According to r2SCAN, Ba8As5H (space group #82) has a formation energy of -1.26 eV per atom. According to r2SCAN, Ba2NbO3N (space group #63) has a formation energy of -2.66 eV per atom. According to PBEsol, antiperovskite Cr3GaN (space group #221) has a formation energy of -0.35 eV per atom. At the r2SCAN level, ordered Mg0.25Zn0.75Se (space group #121) shows a formation energy of -0.99 eV per atom. According to PBEsol, ordered Sr0.75Ca0.25TiO3 (space group #6) has a formation energy of -3.24 eV per atom. At the r2SCAN level, Na5BaHg2 (space group #71) shows a formation energy of -0.22 eV per atom. According to r2SCAN, Y3Ni2Ga7 (space group #65) has a formation energy of -0.67 eV per atom. At the r2SCAN level, L12 FePd3 shows a formation energy of -0.16 eV per atom. In the lab, FePd3 (Pm-3m) shows a formation enthalpy of -63.99 kJ/mol (high-temperature direct synthesis calorimetry). According to r2SCAN+U, wadsleyite-type Co2SiO4 has a formation energy of -2.05 eV per atom. In experiments on Co2SiO4 (Pnma), the formation enthalpy is -353 kcal/mol (single crystal, 298 K). According to r2SCAN+rVV10, Cu3Ga3Te4Se2 (space group C2) has a formation energy of -0.38 eV per atom. At the r2SCAN level, TiFe14Ga (space group Cmmm) shows a formation energy of -0.07 eV per atom. According to r2SCAN, Sr2EuBiO6 (space group #14) has a formation energy of -2.47 eV per atom.